Calculations on AlMo (Cmmm) with WC yield an electronic DOS in a window of about ±0.2 eV centered on the Fermi energy of 0.573 states/eV per atom and an average Fermi velocity of 6.068 10⁵ m/s.

With PBEsol, we obtain for Sr2TiMoO6 (I4/m) (+1% biaxial strain in the (110) plane) a total magnetic moment per atom of 0.00 Bohr magnetons per atom.

Calculations on Pt3Ir2Mn3 (Ibam) with PBE yield a cell parameter a of 5.409 Å, a unit-cell edge length b of 10.83 Å and a unit-cell parameter c of 7.821 Å.

Calculations on RuMnO4 (Cmmm) with PET-OMat-S (machine-learned potential) yield a mean atomic volume of 10.6 Å³/atom.

With GW (G0W0@LDA), we obtain for cubic AlP a calculated minimum direct band gap of 3.776 eV. In the lab, it shows a smallest direct gap of 3.62 eV (experimental value from Madelung's handbook).

With LDA, we obtain for HgGeSbBi (R3m) a formation energy from the elements of 0.24 eV per atom.

With SevenNet-l3i5 (machine-learned potential), we obtain for In3ScFe2S8 (R-3m) (+1.5% biaxial strain parallel to (0001)) a mean atomic volume of 21.7 Å³/atom.

Calculations on cubic CdTe (uniaxially strained by +1.6% along [001]) with r2SCAN (remark: without LO-TO splitting) yield a maximum zone-center phonon frequency (no LO-TO splitting) of 136 cm-1. Experimentally, unstrained CdTe (F-43m) has a highest zone-centre phonon of 141 cm⁻¹ (Raman scattering).

With vdW-DF-cx, we obtain for ordered TiCl1.5I1.5 (Pm) (uniaxially strained by +1.5% along [010]) a mean atomic volume of 30.3 Å³/atom.

With PET-OMAD-S (machine-learned potential), we obtain for ordered Ge0.25Si0.75O2 (C2/m) (+2% biaxial strain parallel to (100)) an E(ε) − E(0) of 11.01 meV per atom and an average in-plane stress (σxx + σyy)/2 (tensile > 0) of 10.47 GPa.

With CHGNet 0.3.0+D3(BJ) (machine-learned potential), we obtain for In2Ga2AlN5 (C2221) (+1% uniaxial strain along [010], other dimensions held) an E(ε) − E(0) of 0.901 meV per atom and a uniaxial stress σ (positive in tension) of 2.289 GPa.

With SevenNet-l3i5 (machine-learned potential), we obtain for CuCo (P63/mmc) a mean atomic volume of 11.5 Å³/atom.

With PET-MAD-S 1.6 (machine-learned potential), we obtain for RuWN2 (P63/mmc) a lowest optical phonon frequency at Γ (imaginary shown as negative) of 60.86 cm-1.

With LDA, we obtain for Ni3Pd3FeMn (Pmmm) (uniaxially strained by +0.8% along [010]) a total magnetic moment per atom of 1.19 Bohr magnetons per atom.

With PBE, we obtain for AlSc3YN5 (Cm) a calculated E_gap of 0.34 eV.

With PBE, we obtain for chalcopyrite CdSiAs2 (+1.5% biaxial strain parallel to (001)) a mean atomic volume of 25.1 Å³/atom.

Calculations on rutile-type IrO2 with revPBE yield a mean atomic volume of 11.0 Å³/atom. As measured, IrO2 (P42/mnm) has a volume of 10.68 Å³/atom (diffraction).

With PBE, we obtain for SrAl2TiO6 (Imm2) (-3% biaxial strain in the (010) plane) an average in-plane stress (σxx + σyy)/2 (tensile > 0) of -9.882 GPa.

With PET-MAD-S 1.6 (machine-learned potential), we obtain for Cd5Zn5S2Se8 (Cm) (remark: without LO-TO splitting) a maximum zone-center phonon frequency (no LO-TO splitting) of 305 cm-1.

Calculations on ordered Sn0.5Si0.5O2 (I-4) (in the GeSiO4 lattice) with PBEsol yield an average electron effective mass of 0.53 mₑ.

With PBE, we obtain for Nb2HfCN2 (P3m1) (+6.75% shear, axes [1-100] and [0001]) an electronic DOS in a window of about ±0.2 eV centered on the Fermi energy of 0.402 states/eV per atom.

With PBEsol, we obtain for ZnPbO2 (P4/nmm) (remark: doubtful: the gap is so narrow that the bands may be inverted) an average electron effective mass of 0.25 mₑ.

With PBE, we obtain for TiSi2O6 (C222) a mean atomic volume of 16.0 Å³/atom.

Calculations on Hf2S (P63/mmc) with LDA yield an electronic DOS in a window of about ±0.2 eV centered on the Fermi energy of 0.390 states/eV per atom.